PBE predicts that PbBaAsBr (space group Pmm2) has a cell volume per atom of 48.0 Å³ per atom.
PBEsol predicts that InAlGa2As2Bi2 (space group Pm) has a cell volume per atom of 28.4 Å³ per atom.
PBE predicts that HfTiV2O8 (space group P2) (-1.6% biaxial strain in the (001) plane) has a cell volume per atom of 11.8 Å³ per atom.
PET-MAD-S 1.6 (machine-learned potential) gives PtZrGe (space group F-43m) a cell volume per atom of 19.6 Å³ per atom. In experiments on PtZrGe (Pnma), the volume is 16.91 Å³/atom (295 K, diffraction).